Q: What does DFT (PBEsol) give for Li₂GeO₃ (space group C2/c, monoclinic) (compare: mixture)?
A: The volume in PBEsol is 8.44 Å³ per atom and the formation energy in PBEsol is -2.040 eV per atom.
In the lab, Li2GeO3 (Cmc21) shows a volume of 10.66 Å³/atom (diffraction).

Task: estimate the hybrid DFT (HSE06) result for Ag3RhF6 (space group C2/m).
Answer: calculated band gap 2.7 eV

Task: estimate the DFT (r2SCAN) result for Hf3GaSi2 (space group Cmcm).
Answer: shear modulus 92 GPa and Young's modulus 230 GPa

Q: What does DFT (r2SCAN) give for the (010) surface of Sn7Nb12O44 (space group P-1)?
A: The semilocal ionisation energy is 8.21 eV and the semilocal electron affinity is 5.10 eV.

Q: What does DFT (r2SCAN) give for MnRh₂Ga₂Al₂ (space group P4mm, tetragonal)?
A: The energy of formation is -0.6 eV per atom.

Task: estimate the DFT (r2SCAN) result for a (011̄6)-oriented Ga₂TiSe₄ surface (space group P3m1, trigonal) (remark: perhaps lowered by a distortion).
Answer: surface energy 0.4 J/m²

Task: estimate the hybrid DFT (HSE06) result for CuCdAlTe3 (space group Cm).
Answer: calculated least direct gap 1.52 eV and calculated band gap with spin-orbit coupling 1.36 eV

Q: What does DFT (r2SCAN) give for a (0 0 1)-oriented HfZr₂Si₄Se surface (space group I4̄m2, tetragonal)?
A: The work function is 4.9 eV.

Q: What does DFT (r2SCAN) give for Sr₃ZrSi₂O₉ (space group P2₁/c, monoclinic)?
A: The volume is 14 Å³ per atom.

Q: What does the study of doping limits (r2SCAN, against HSE06's band edges) give for NbBO₄ (space group I4₁/amd, tetragonal)?
A: The p-type doping limit above the valence-band top is 1.00 eV and the n-type doping limit below the conduction-band bottom is -0.74 eV.

Q: What does r2SCAN+rVV10 give for a (1 0 0)-oriented rock-salt LaO surface?
A: The surface energy is 1.0 J/m².

Task: estimate the DFT (r2SCAN) result for Sr₃Rh₂ (space group R3̄, rhombohedral).
Answer: energy of formation -0.2 eV per atom